Task: estimate the DFT-PBE result for HfZrSi2O8 (I-4m2, No. 119) (+1.5% biaxial strain in the (001) plane).
Answer: calculated band gap E_g 4.84 eV

Task: estimate the DFT (r2SCAN) result for AgTaO3 (R3c, No. 161).
Answer: calculated band gap E_g 2.14 eV

Q: What does WC give for La2GaAlO6 (P4/mmm, No. 123) (at 7.5 GPa)?
A: The calculated band gap E_g is 3.42 eV.

Q: What does DFT (LDA) give for Ta2Mo2GeSi7 (Imm2)?
A: The calculated band gap E_g is 0.00 eV.

Task: estimate the HSE06@PBE result for BiSbSeTe2 (R3m, No. 160) (at 1.5 GPa) (remark: doubtful: the gap is so narrow that the bands may be crossed or inverted).
Answer: calculated band gap E_g 0.03 eV

Q: What does GLLB-SC give for MgScSe2I (I-4m2) (at 3 GPa)?
A: The calculated band gap E_g is 3.69 eV.

Task: estimate the DFT-PBE result for NaH6SeO6F (R3, No. 146) (remark: doubtful).
Answer: calculated band gap E_g 3.12 eV

Task: estimate the GW (G₀W₀@PBE) result for H2CdO2 (P-3m1, No. 164) (+0.5% biaxial strain in the (0001) plane).
Answer: calculated band gap E_g 3.47 eV
When H2CdO2 (P-3m1) is measured, the band gap is 4.45 eV (nanostructure, 40 nm, optical absorption).

Task: estimate the DFT (r2SCAN) result for W2N (P-31m, No. 162) (+1% biaxial strain in the (0001) plane).
Answer: calculated band gap E_g 0.00 eV

Q: What does AM05 give for CaMgPI (R3m, No. 160)?
A: The calculated band gap E_g is 1.81 eV.

Task: estimate the WC result for a freestanding sheet of ordered W0.5Mo0.5O2.
Answer: calculated band gap E_g 1.18 eV

Task: estimate the HSE06+D4 result for 8H-SiC (-1.5% uniaxial strain along [0001]).
Answer: calculated band gap E_g 2.58 eV
Experimentally, unstrained SiC (8H, P63mc) has a band gap of 2.86 eV (indirect, exciton gap).

Q: What does DFT-PBE give for HfSnO4 (Pmc21) (on the lattice of HfTiO4)?
A: The calculated band gap E_g is 2.92 eV.

Q: What does hybrid DFT (HSE06) give for CSi5N8 (F-43m, No. 216)?
A: The calculated band gap E_g is 3.34 eV.

Q: What does rSCAN give for InGaN2 (P-4m2)?
A: The calculated band gap E_g is 0.72 eV.
As measured, In0.5Ga0.5N (alloy, wurtzite, P63mc) has a band gap of 1.75 eV (film, 295 K, optical absorption).

Q: What does DFT (r2SCAN) give for Zn3SSe2 (Immm)?
A: The calculated band gap E_g is 0.00 eV.

Task: estimate the DFT-PBEsol result for LaAu2Si2 (I4/mmm, No. 139) (-0.5% biaxial strain in the (001) plane).
Answer: calculated band gap E_g 0.00 eV

Q: What does DFT-PBEsol give for YSc2AlN4 (Cmme, No. 67)?
A: The calculated band gap E_g is 0.24 eV.

Task: estimate the PBE0@PBE result for orthorhombic BaI2 (+1.5% biaxial strain in the (001) plane).
Answer: calculated band gap E_g 5.24 eV

Q: What does HSE06@PBE give for monoclinic Li2ZrO3 (C2/c) (+3% biaxial strain in the (001) plane, other dimensions held)?
A: The calculated band gap E_g is 5.80 eV.
Experiment gives unstrained Li2ZrO3 (C2/c) a smallest direct gap of 5.5 eV (powder, UV-vis diffuse reflectance).

Task: estimate the HSE06@PBE result for a freestanding sheet of Hf3Se5S.
Answer: calculated band gap E_g 1.55 eV

Q: What does HSE06@PBE give for LaLuAl2O6 (P-3m1) (+1.5% biaxial strain in the (11-20) plane)?
A: The calculated band gap E_g is 5.11 eV.

Q: What does HSE06@PBE give for Li2CaSiO4 (P3121)?
A: The calculated band gap E_g is 6.66 eV.

Task: estimate the r²SCAN+D3(BJ) result for In8Se5S3 (P3m1).
Answer: calculated band gap E_g 0.96 eV